According to hybrid DFT (HSE06), C32HgNi7O32 in R3 has a calculated smallest direct band-gap energy Eg,dir of 4.21 eV.

At the hybrid DFT (HSE06) level, KNaLaTaO5 in P4/nmm shows a calculated smallest direct band-gap energy Eg,dir of 5.21 eV.

At the DFT (r2SCAN) level, NaBiTi2O6 in R3 shows a calculated smallest direct band-gap energy Eg,dir of 3.19 eV. As measured, Bi0.5Na0.5TiO3 (rhombohedral perovskite, R3c) has a band gap of 3.3 eV.

At the hybrid DFT (HSE06) level, CdCl2 in I-42d shows a calculated smallest direct band-gap energy Eg,dir of 4.47 eV and a calculated energy gap including spin-orbit interaction of 4.43 eV. Experimentally, CdCl2 (R-3m) has a band gap of 6.4 eV (single crystal, near-normal-incidence reflectance).